Crystal; Space group; Case; Theory; V/N [Å³/atom]; observed
Mg3SeTe2; Imm2; -; PBEsol; 30.8; -
Ga5Al3N8; Cm; -2.4% biaxial strain in the (001) plane; PBE; 10.9; -
AuBiAsBr; R3m, #160; -; SevenNet-0+D3(BJ) (machine-learned potential); 31.0; -
Pb2ScNbO6; Amm2; +1% uniaxial strain along [100]; PBEsol; 13.8; -
MoNi2Cu; P-6m2, #187; -; PBE; 12.6; -
B11 TiAg; P4/nmm; at 1.5 GPa; PBEsol; 16.4; TiAg (P4/mmm) at ambient pressure: volume 17.17 Å³/atom (diffraction)
LiNaClBr; R3m, #160; +3% biaxial strain parallel to (0001); PBEsol; 21.7; -
LiCa2GaO4; P4/mmm, #123; -; PBE; 12.3; -